BiScS3 [R3c] by rev-vdW-DF2 -> formation energy per atom -1.19 eV per atom
NbMoB [Cmcm] by r²SCAN, for the best-conducting or the mean polarisation (remark: above a zero of ε1 at 1.13 eV that is too damped to count) -> lowest plasmon resonance energy (max-conductivity or avg. polarization) 23.08 eV
Sr3InP3 [Pnma] by r²SCAN+rVV10 -> average volume per atom 27.4 Å³ per atom; vs experiment: volume 27.47 Å³/atom (diffraction)
CsCl-type PtAl by DFT-r2SCAN -> average volume per atom 14.4 Å³ per atom